Simulation summary

compound	symmetry	theory	result	expt.
wurtzite InAs	-	DFT-r2SCAN	volume per atom 28.3 Å^3/atom	InAs (F-43m): volume 27.79 Å³/atom (diffraction)
strontium zirconium tin oxide (Sr$_3$Zr$_2$SnO$_9$)	#123	HSE06@PBE	calculated E$_{gap}$ 4.58 eV	-